Q: What does GFN1-xTB (tight binding) give for Rh7Ti in Fm-3m (+1% biaxial strain in the (001) plane) (remark: without LO-TO splitting)?
A: The highest zone-center phonon frequency is 220 cm-1.

Q: What does PET-MAD-S 1.6 (machine-learned potential) give for Ga4SbAs3 in P-43m?
A: The mean lattice thermal conductivity at 300 K is 25.80 W/(m K) and the mean lattice thermal conductivity at 300 K with a single isotope of each element is 26.30 W/(m K).

Q: What does LDA give for CsMgAs in P4/nmm (remark: without LO-TO splitting)?
A: The highest zone-center phonon frequency is 296 cm-1.

Task: estimate the HSE06 result for Ti3VC2Si2 in Pmm2.
Answer: volume 13.0 Å³/atom

Q: What does r2SCAN give for Sn2Li2KCsS4 in Cm?
A: The hole mass (harmonic mean over directions) is 1.442 m_e and the highest zone-centre vibration of the computed cell is 453.5 cm⁻¹.

Q: What does PBEsol give for MgPtNiZn in I-4m2?
A: The bulk modulus is 149 GPa.

Q: What does PBEsol on HSE06 bands + SOC give for ScNaTe2 in P-3m1?
A: The electron mobility at 300 K (mean over directions) is 19.98 cm²/(V s), the electron mobility at 300 K (in the basal plane) is 26.59 cm²/(V s), the electron mobility at 300 K (along c) is 6.763 cm²/(V s), the hole mobility at 300 K (mean over directions) is 112.4 cm²/(V s), the hole mobility at 300 K (in the basal plane) is 158.6 cm²/(V s) and the hole mobility at 300 K (along c) is 19.95 cm²/(V s).

Task: estimate the r2SCAN result for CuNb2Sb3 in P-4m2.
Answer: volume 19.8 Å³/atom

Q: What does GW (G0W0 from r2SCAN) give for P2Se5 in Fdd2?
A: The calculated band gap is 2.46 eV.

Task: estimate the PET-OMAD-S (machine-learned potential) result for BiLuO3 in R-3.
Answer: volume 14.8 Å³/atom

Task: estimate the HSE06 result for CaMg2Hg2 in I4/mmm (on the lattice of CaMg2Au2) (remark: without LO-TO splitting).
Answer: highest zone-center phonon frequency 299 cm-1

Task: estimate the PBEsol result for BiScO4 in P2/c (remark: doubtful).
Answer: hole mass (harmonic mean over directions) 2.216 m_e

Task: estimate the SCAN+rVV10 result for Si5C in P3m1 (at 6 GPa).
Answer: volume 15.8 Å³/atom

Task: estimate the LDA result for SnPbSi2Te6 in P312.
Answer: formation energy -0.14 eV/atom

Q: What does LDA give for SnHgAs2 in I-42d?
A: The volume is 27.3 Å³/atom.

Q: What does r2SCAN+rVV10 give for Ir2NiCuAl4 in Cmmm?
A: The volume is 12.8 Å³/atom.

Task: estimate the HSE06 result for AlNiRuNb in F-43m.
Answer: density of states within about 0.2 eV of the Fermi level 0.664 states/eV per atom, mean Fermi velocity 4.085 10⁵ m/s, elastic constant C11 183.7 GPa, elastic constant C12 240.3 GPa and elastic constant C44 101.1 GPa

Q: What does HSE06 give for Ga3Tl2P3S3 in Pm?
A: The calculated band gap is 1.50 eV.

Q: What does r2SCAN+rVV10 give for Zr3CuZn2 in P4/mmm?
A: The formation energy is -0.24 eV/atom.

Q: What does PBEsol give for TiW2 in Fd-3m?
A: The electron-phonon coupling constant λ is 0.225 and the electrons' mean free path at 300 K is 14.74 nm.

Task: estimate the PBEsol+SOC result for Y2Ag2TeSSe2 in Cm.
Answer: hole mass (harmonic mean over directions) 0.363 m_e

As measured, TiO2 (phase not stated) has a band gap of 3.2 eV (bulk).
Task: estimate the HSE06 result for TiO2 in C2/m.
Answer: calculated band gap 3.98 eV

Task: estimate the HSE06+D3 result for AgNCO in Cmcm (remark: doubtful: it relaxed to a cell whose proportions differ from the given one's by over 8%).
Answer: calculated smallest direct gap 3.757 eV

Q: What does PBEsol give for SnSrS2 in P2_1/m?
A: The hole mass (harmonic mean over directions) is 0.181 m_e, the shear modulus (Hill average) is 24.33 GPa, the Young's modulus (Hill average) is 62.14 GPa, the Poisson's ratio (Hill average) is 0.277 and the longitudinal speed of sound in a polycrystal is 4.242 km/s.

Task: estimate the MN12-SX result for HgLiSBr in P3m1.
Answer: calculated smallest direct gap 1.254 eV

Q: What does r2SCAN give for AlCoPtTa in P4mm?
A: The resistivity from phonons at 300 K (in the basal plane) is 16.28 μΩ cm, the resistivity from phonons at 300 K (along c) is 12.37 μΩ cm, the electron-phonon coupling constant λ is 0.216 and the electrons' mean free path at 300 K is 12.18 nm.

Task: estimate the HSE06 result for Bi3Al3CdZn2Te3 in Cm.
Answer: hole mass (harmonic mean over directions) 0.107 m_e and energy of mixing from CdAlBiTe and ZnAlBiTe in the R3m structure -1.025 meV/atom

Task: estimate the PBEsol result for Sr2CaAl3 in P4/mmm.
Answer: lowest optical phonon at the zone centre (negative if imaginary) 83.83 cm⁻¹

Measurements on unstrained Mg2SiO4 (Fd-3m) find a volume of 9.36 Å³/atom (diffraction).
Task: estimate the rigid-ion Morse (force field) result for γ-Mg2SiO4 (-1.2% biaxial strain in the (001) plane).
Answer: volume 9.5 Å³/atom

Task: estimate the LAK result for RuMn2C6As6 in P-31m.
Answer: largest spin moment on one atom 4.236 μB

Task: estimate the r2SCAN result for Na2BaO2 in P-3m1.
Answer: mean electron effective mass 0.39 m_e

Task: estimate the r2SCAN result for Mg2BaAs2O8 in R-3.
Answer: volume 13.0 Å³/atom